At the DFT-r2SCAN level, the (100) surface of Sr2Pt2Sn (C2/c) (9.8 Å film) shows a mean nearest-neighbor separation of 2.847 Å, a height difference between the highest and lowest nuclei in the film of 8.395 Å and a minimum distance between any two atoms of 2.673 Å. According to DFT-HSE06, Sn substituting for S in orthorhombic AgCNS (Pnnm) (1 in 8) has a calculated max. energy gap near E_F of 1.520 eV and a calculated energy gap between occupied and unoccupied states of 0.000 eV. In experiments on AgCNS (C2/c), the band gap is 3.4 eV (powder, nanostructure, diffuse reflectance).